| formula | symmetry | case | method | remark | result | experiment |
|---|---|---|---|---|---|---|
| As1 Ga2 P1 | P3m1 | (11-20) facet, film 7.8 angstroms in thickness | DFT-LDA | - | electron affinity (EA) 4.09 eV | - |
| Al3 As2 Ga2 P3 | Cm | neutral As antisite on the Ga site (next to 2 As and 2 P), 30 atoms per supercell | HSE06@PBE | - | calculated largest spacing between adjacent energy levels near the Fermi level 0.982 eV; calculated HOMO-LUMO gap 0.750 eV | - |
| Ge2 Si2 Ti1 Zr1 | C2 | (100) facet, film 8.8 angstroms in thickness | DFT (PBE) | - | average nearest-neighbour interatomic distance 2.578 Å; film thickness (nucleus to nucleus) 6.859 Å; minimum nearest-neighbour distance 2.396 Å | - |
| Ga3PAs2 | Imm2 | Se substituting for P, 1 in 5 | PET-OMAD-S (machine-learned potential) | - | substitution energy E_sub -0.15 eV | - |
| Fe2 Pd1 Pt1 | Pmmm | - | EAM (force field) | - | VRH shear modulus G 57.69 GPa; modulus of elasticity (Hill average) 157.0 GPa; Poisson's ratio (Hill) 0.360; longitudinal sound speed in the polycrystalline material 4.475 km/s; transverse wave speed cT in a polycrystalline solid 2.091 km/s; Debye temperature from elastic constants 298.1 K | - |
| Co1 Ge1 Ni1 Si1 | Pmn2_1 | - | DFT (r2SCAN) | - | DOS near EF (about ±0.2 eV) 0.315 states/eV per atom | - |
| Cr1 Mn2 O6 | - | nanosheet | DFT (PBE) | - | formation energy per atom -1.62 eV/atom | - |
| α-quartz silica | - | N atom occupying an O lattice site, 16.7% N doping | HSEsol | - | calculated largest spacing between adjacent energy levels near the Fermi level 3.685 eV; calculated HOMO-LUMO gap 2.649 eV; total spin moment ms of the cell 1 Bohr magnetons; largest on-site spin moment 0.581 Bohr magnetons | undoped SiO2 (quartz, P3121): band gap = 9.0 eV (approximate) |
| tetragonal palladium(II) fluoride | - | - | PET-MAD-S 1.6 (machine-learned potential) | - | V/N 13.4 Å³/atom | volume = 13.64 Å³/atom (diffraction) |
| Hf2 Nb1 Ta1 V8 | R3m | - | PW91 | - | V/N 15.8 Å³/atom | - |
| CrTaO4 (chromium tantalate) | Cmmm | (100) facet, film 12.9 angstroms in thickness | vdW-DF-C09 | - | calculated VBM–CBM gap 0.00 eV | bulk CrTaO4 (alloy, P42/mnm): band gap = 2.82 eV (UV-vis diffuse reflectance) |
| Ag2 Al4 Pd1 Zn1 | Amm2 | (010) facet, film 5.9 angstroms in thickness | DFT (PBEsol) | - | vacuum work function 4.41 eV | - |
| Cd2Br3Cl | - | sheet | DFT-LDA | - | ionization energy 7.31 eV | - |
| 3R-WSe2 | R3m | - | GW (G₀W₀@PBE) | - | calculated VBM–CBM gap 1.20 eV | WSe2 (layer-type, P63/mmc): band gap = 1.2 eV |
| rock-salt HfC | Fm-3m | (110) surface, 4.9 Å film | DFT (PBE) | - | average nearest-neighbour interatomic distance 2.269 Å; film thickness (nucleus to nucleus) 3.187 Å; minimum nearest-neighbour distance 2.248 Å | - |
| In2S3 | Imm2 | - | DFT (PBE) | - | D_calc 3.862 g cm⁻³; average nearest-neighbour interatomic distance 2.465 Å; unit-cell parameter a 4.005 Å; cell length b 12.19 Å; cell parameter along the c axis 5.739 Å; average distance from S to its 2 nearest neighbors 2.498 Å | In2S3 (β, I41/amd): density = 4.613 g/cm³ (single crystal) |
| MgO (magnesium oxide) | - | (110) facet, film 4.5 angstroms in thickness | DFT-LDA | - | electron affinity (EA) 3.09 eV | MgO (Fm-3m): electron affinity = 1.2 eV |
| dhcp aluminum | - | (0001) facet, film 11.8 angstroms in thickness | DFT-LDA | - | γ_surf 0.98 J/m^2 | Al (Fm-3m): mean surface energy = 0.98 J/m² |
| CuZnS2 | Pmc21 | (010) surface, 19.5 Å film | DFT (PBE) | - | γ_surf 0.40 J/m^2 | - |
| γ-aluminum hydride | - | (010) facet, film 7.3 angstroms in thickness | HSE06+D3(BJ) | doubtful: the cells may differ in a second way, such as a distortion that only some of them made, so their differences needn't come from the stated change | calculated VBM–CBM gap 3.84 eV | bulk AlH3 (R-3c): optical gap = 3.72 eV (powder, UV-vis diffuse reflectance absorption edge) |
| wurtzite zinc sulfide | - | (10-10) facet, film 13.1 angstroms in thickness | DFT (PBEsol) | - | ionization energy 5.97 eV | ZnS (phase not stated): ionisation energy = 7.6 eV |
| Hg1 Te4 Zn3 | P-43m | - | Stillinger-Weber (force field) | - | maximum phonon frequency at Γ (simulation cell) 270.7 cm-1; ΔE_mix vs. F-43m HgTe and F-43m ZnTe 5.955 meV/atom | - |
| Hf1 S4 Sn1 | C2/m | nanosheet, N = 3 layers | DFT (PBEsol) | - | ionization energy 6.58 eV | - |
| B2 Fe1 Ni1 | - | (010) slab, film thickness ~7 Å, plane indexed on the ordered lattice, Mn replacing the outermost Fe atoms | DFT (PBEsol) | - | average nearest-neighbour interatomic distance 1.922 Å; distance between the outermost atomic planes 5.798 Å; minimum distance d_min from a substitution site to any atom in the rest of the slab 2.072 Å | - |
| Sc5InN6 | C2/m | (100) surface, 9.6 Å film | DFT (r2SCAN) | - | ionization energy 3.57 eV | - |
| Pt3 Ru5 | Pmm2 | neutral Ru vacancy defect (site 4 of 5), 32 atoms per supercell | DFT (PBE) | - | DOS near EF (about ±0.4 eV) 1.195 states/eV per atom | - |
| Hf1 Ru1 | - | (110) slab, thickness ~11 Å, Li replacing the outermost Hf atoms | DFT (PBEsol) | doubtful | distance between the outermost atomic planes 8.826 Å; minimum distance d_min from a substitution site to any atom in the rest of the slab 2.721 Å | - |
| C1 Mo1 N1 Ti1 | P3m1 | neutral Mo vacancy defect (next to 3 C and 3 N), 32 atoms per supercell, pure elements as reference | PET-OMat-S (machine-learned potential) | - | formation energy 4.59 eV | - |
| Ge3 S2 Se2 Sn1 | Pm | neutral S interstitial, 32 atoms per supercell, pure elements as reference | rVV10 | - | formation energy 0.80 eV | - |
| Pt1 S3 Se1 Ta1 | Pm | nanosheet, N = 2 layers | DFT-LDA | - | DOS near EF (about ±0.2 eV) 0.601 states/eV per atom | - |
| Ag2Cr3Se6Te | P-62m | - | DFT (PBEsol) | - | formation energy per atom -0.28 eV/atom | - |
| RhPd | - | (110) film, about 8 Å thick ({100} on the underlying cubic axes) | WC | - | vacuum work function 5.05 eV | - |